crystal; space group; theory; remark; result; lab value
triclinic Mn40Fe15P; P1; r2SCAN; -; "largest local moment 3.81 μB; magnetization 0.00 T; spin polarization ratio at the Fermi energy (absolute value) 0.00 %"; -
orthorhombic FeVSi2O6; Pbcn; r2SCAN+U; -; "largest local moment 3.33 μB; magnetization 0.00 T; energy of the lowest non-ferromagnetic order relative to the ferromagnetic state -56 meV per magnetic atom"; -
tetragonal Li2MnSnO4; P4122; r2SCAN+U; -; "largest local moment 4.19 μB; magnetization 0.00 T; energy of the lowest non-ferromagnetic order relative to the ferromagnetic state -30 meV per magnetic atom"; -
trigonal KIr3O6; P-31m; r2SCAN; the magnetic order is undecided; "largest local moment 0.12 μB; magnetization 0.05 T; spin polarization ratio at the Fermi energy (absolute value) 31 %; energy of the lowest non-ferromagnetic order relative to the ferromagnetic state 3 meV per magnetic atom"; -
monoclinic CaVO(PO4); C2/c; r2SCAN+U; the magnetic order is undecided; "largest local moment 1.48 μB; magnetization 0.00 T; energy of the lowest non-ferromagnetic order relative to the ferromagnetic state 0.0 meV per magnetic atom"; -
monoclinic Co3Sn4; C2/m; r2SCAN; -; "largest local moment 1.56 μB; magnetization 0.00 T; spin polarization ratio at the Fermi energy (absolute value) 0.00 %; energy of the lowest non-ferromagnetic order relative to the ferromagnetic state -16 meV per magnetic atom"; -
LiCrSi2O6 pyroxene; P21/c; r2SCAN+U; -; "largest local moment 2.39 μB; magnetization 0.00 T; energy of the lowest non-ferromagnetic order relative to the ferromagnetic state -1 meV per magnetic atom"; ordered moment = 2.06 μB (for Cr, by neutron diffraction)
orthorhombic Sc23CmTe12S24; Pmm2; r2SCAN+rVV10; the magnetic order is undecided; "largest local moment 6.59 μB; magnetization 0.05 T; energy of the lowest non-ferromagnetic order relative to the ferromagnetic state 0.0 meV per magnetic atom"; -
tetragonal Ti4Sb2O; I4/mmm; r2SCAN; -; "largest local moment 0.86 μB; magnetization 0.00 T; spin polarization ratio at the Fermi energy (absolute value) 1 %; energy of the lowest non-ferromagnetic order relative to the ferromagnetic state -42 meV per magnetic atom"; -
NaSc6N2; P3; r2SCAN; the magnetic order is undecided; "largest local moment 0.48 μB; magnetization 0.00 T; spin polarization ratio at the Fermi energy (absolute value) 0.00 %; energy of the lowest non-ferromagnetic order relative to the ferromagnetic state -2 meV per magnetic atom"; -
rhombohedral Ca2Y2Bi3; R-3m; r2SCAN+rVV10; -; "largest local moment 0.06 μB; magnetization 0.05 T"; -
cubic barium iron tantalate; Fm-3m; r2SCAN+U; -; "largest local moment 4.05 μB; magnetization 0.00 T; energy of the lowest non-ferromagnetic order relative to the ferromagnetic state -22 meV per magnetic atom"; -